Compound, Space group, Case, experiment, Method, Remark, Result
HfNbO4, P-4m2, -, -, PBE, -, density of states within about 0.2 eV of the Fermi energy 0.656 states/eV per atom
MoNbO₄, -, freestanding sheet, -, PBE, -, density of states within about 0.2 eV of the Fermi energy 0.337 states/eV per atom
BiS₃Sb, "Immm, No. 71", at p = 2 GPa, -, r2SCAN, doubtful, density of states within about 0.2 eV of the Fermi energy 0.299 states/eV per atom
AuInSn, "F4̄3m, No. 216", -, -, PBEsol, -, density of states within about 0.2 eV of the Fermi energy 0.338 states/eV per atom; Fermi velocity averaged over the Fermi surface 10.86 10⁵ m/s; polycrystalline shear modulus in the Voigt-Reuss-Hill approximation 16.92 GPa; isotropic Young's modulus in the Voigt–Reuss–Hill (VRH) scheme 47.20 GPa; second-order elastic constant C11 99.57 GPa; second-order elastic constant C12 62.75 GPa
rock-salt NV, "Fm3̄m, No. 225", -, "shear modulus = 142 GPa (NaCl type), Young's modulus = 380 GPa (cubic, 298 K); NV (Fm-3m): C12 = 135 GPa (film, line-focus acoustic microscopy), C44 = 133 GPa (film, line-focus acoustic microscopy); NV (cubic, Fm-3m): C11 = 530 GPa (epitaxial single-crystal film on MgO(001), 1.2 um thick, SAW velocity directional variation)", PBE, -, density of states within about 0.2 eV of the Fermi energy 0.875 states/eV per atom; polycrystalline shear modulus in the Voigt-Reuss-Hill approximation 158.7 GPa; isotropic Young's modulus in the Voigt–Reuss–Hill (VRH) scheme 407.8 GPa; second-order elastic constant C11 614.8 GPa; second-order elastic constant C12 166.0 GPa; second-order elastic constant C44 125.5 GPa
BiMn₂SbSr, "P3m1, No. 156", -, -, LDA, doubtful, density of states within about 0.2 eV of the Fermi energy 0.477 states/eV per atom
RuNbO4, Cmmm, "+2% biaxial strain in the (001) plane, other dimensions held", -, PBEsol, -, "density of states within about 0.2 eV of the Fermi energy 0.711 states/eV per atom; DOS spin polarization near EF -40.12 %; highest spin moment of any atom 0.435 μ_B; total energy per atom referenced to zero strain 12.25 meV/atom; average in-plane normal stress (+ tensile, − compressive) 8.289 GPa"
HfMoPt₈, "P1̄, No. 2", +2.4% uniaxial strain parallel to [001], -, vdW-DF, -, "density of states within about 0.2 eV of the Fermi energy 1.084 states/eV per atom; total energy per atom referenced to zero strain 5.605 meV/atom; σ (uniaxial, tension positive) 4.527 GPa"
Ru₅Ta₃W₂, "P2/m, No. 10", at p = 4 GPa, -, LDA (VWN), -, density of states within about 0.2 eV of the Fermi energy 0.628 states/eV per atom
B2 InRh, -, -, -, PBE, -, density of states within about 0.2 eV of the Fermi energy 0.589 states/eV per atom; Fermi velocity averaged over the Fermi surface 3.942 10⁵ m/s
crednerite CuMnO₂, -, -, -, WC, not the ground state; doubtful, density of states within about 0.2 eV of the Fermi energy 0.098 states/eV per atom; DOS spin polarization near EF 24.91 %
CHfN₂Ti₂, "Immm, No. 71", -, -, PBEsol, -, density of states within about 0.2 eV of the Fermi energy 0.326 states/eV per atom